Simulation summary

Formula	Symmetry	measured	Theory	Result
K3H2At3	P-1	-	r2SCAN+rVV10	effective hole mass 21° away from the [110] direction 1.5 m0; effective hole mass 3° away from the [1−10] direction 2.5 m0; m* of holes at 10° from the c-axis 3.1 m0
BaSiO3	C2/c	-	r2SCAN meta-GGA	effective hole mass 9° away from the [101] direction 13 m0; b-axis hole mass mh,b 44 m0; valence-band hole effective mass at an angle of 28° to a 46 m0
AmB4O8	C2/c	-	r2SCAN meta-GGA	effective hole mass 25° away from the [101] direction 3.9 m0; b-axis hole mass mh,b 9.0 m0; effective hole mass 18° away from the [10−1] direction 13 m0
GaCl2	Pnna	-	r2SCAN+rVV10	hole effective mass along [001] 1.3 m0; m*h,a 3.9 m0; b-axis hole mass mh,b 12 m0
Ag5BiTe4	Pmmn	-	r2SCAN+rVV10	b-axis hole mass mh,b 0.056 m0; hole effective mass along [001] 0.73 m0; m*h,a 17 m0
Cs2CoVSe4	Fddd	-	r2SCAN+rVV10	m*h,a 1.2 m0; hole effective mass along [001] 10 m0
Sc2Se2S	C2/m	-	r2SCAN meta-GGA	valence-band hole effective mass at an angle of 6° to the reciprocal axis a* 0.32 m0; b-axis hole mass mh,b 0.68 m0; m* of holes at 6° from the c-axis 1.1 m0
Er2WO6	P2/c	-	r2SCAN meta-GGA	effective hole mass 2° away from the [10−1] direction 3.4 m0; effective hole mass 25° away from the [101] direction 6.5 m0; b-axis hole mass mh,b 7.0 m0
CaDyCuSe3	Cmcm	-	r2SCAN meta-GGA	hole effective mass along [001] 0.53 m0; m*h,a 0.99 m0; b-axis hole mass mh,b 2.1 m0
Y4Ge3S12	R3c	-	r2SCAN meta-GGA	basal-plane hole effective mass 1.6 m0; hole effective mass along [001] 2.4 m0
BaZnCm2O5	I4/mcm	-	r2SCAN meta-GGA	basal-plane hole effective mass 1.2 m0; hole effective mass along [001] 37 m0
Rb2K3F5	C2/m	-	r2SCAN meta-GGA	valence-band hole effective mass at an angle of 8° to the reciprocal axis c* 10 m0; b-axis hole mass mh,b 32 m0; valence-band hole effective mass at an angle of 8° to a 39 m0
MnBr2·2H2O	C2/m	-	r2SCAN+U+rVV10	m* of holes at 2° from the c-axis 1.5 m0; valence-band hole effective mass at an angle of 2° to the reciprocal axis a* 2.2 m0
CuMnP2S6	C2	-	r2SCAN+rVV10	b-axis hole mass mh,b 1.3 m0; valence-band hole effective mass at an angle of 20° to the reciprocal axis a* 2.9 m0; effective hole mass 13° away from the [10−1] direction 4.5 m0
ZnS	P3m1	ZnS (P63mc): hole mass = 0.49 m_e (in the basal plane, top), hole mass = 1.4 m_e (along c, top)	r2SCAN meta-GGA	basal-plane hole effective mass 1.1 m0; hole effective mass along [001] 1.6 m0
C22H16Ag4N14O12	P-1	-	r2SCAN+rVV10	effective hole mass 29° away from the [1−1−1] direction 22 m0; effective hole mass 23° away from the [101] direction 26 m0
TaO2	I41/a	-	r2SCAN meta-GGA	basal-plane hole effective mass 9.2 m0; hole effective mass along [001] 1.4 m0
C6H6AgNO4	P21/c	-	r2SCAN+rVV10	b-axis hole mass mh,b 10 m0; effective hole mass 15° away from the [10−1] direction 19 m0
La3AgGeTe7	P63	-	r2SCAN+rVV10	basal-plane hole effective mass 1.2 m0; hole effective mass along [001] 0.33 m0
KCoF4	Cmcm	-	r2SCAN+U	m*h,a 3.0 m0; hole effective mass along [001] 3.7 m0
KAs4O6(N3)	P6/mmm	-	r2SCAN meta-GGA	basal-plane hole effective mass 1.9 m0; hole effective mass along [001] 9.2 m0
FrPrTe2	R-3m	-	r2SCAN+rVV10	basal-plane hole effective mass 0.42 m0; hole effective mass along [001] 3.0 m0
Li7IrO6	R3	-	r2SCAN meta-GGA	basal-plane hole effective mass 9.9 m0; hole effective mass along [001] 4.5 m0
Li2PbSnBr6	R3	-	r2SCAN+rVV10	basal-plane hole effective mass 3.7 m0; hole effective mass along [001] 21 m0
K4NaCuO2S	P4/mmm	-	r2SCAN+rVV10	basal-plane hole effective mass 3.7 m0
MnCr3(PO4)4	Pm	-	r2SCAN+U	hole effective mass along [001] 2.1 m0; b-axis hole mass mh,b 4.6 m0; m*h,a 4.8 m0
CsLi4NbO5	P-1	-	r2SCAN meta-GGA	valence-band hole effective mass at an angle of 2° to a 1.4 m0; mh* (10° from b*) 18 m0
CaGeWO6	P-31c	-	r2SCAN meta-GGA	basal-plane hole effective mass 5.6 m0; hole effective mass along [001] 3.7 m0
SrCaN2	C2/m	-	r2SCAN meta-GGA	valence-band hole effective mass at an angle of 18° to a 2.0 m0; valence-band hole effective mass at an angle of 18° to the reciprocal axis c* 3.1 m0; b-axis hole mass mh,b 5.3 m0
C10H11NO2S	P-1	-	r2SCAN+rVV10	effective hole mass 4° away from the [011] direction 12 m0; valence-band hole effective mass at an angle of 20° to a 20 m0; effective hole mass 19° away from the [1−11] direction 36 m0
LiWF5	C2/c	-	r2SCAN+U	hole effective mass along [001] 31 m0
C7H4N2O2S2	P21/c	-	r2SCAN+rVV10	valence-band hole effective mass at an angle of 14° to the reciprocal axis a* 13 m0; m* of holes at 14° from the c-axis 28 m0; b-axis hole mass mh,b 34 m0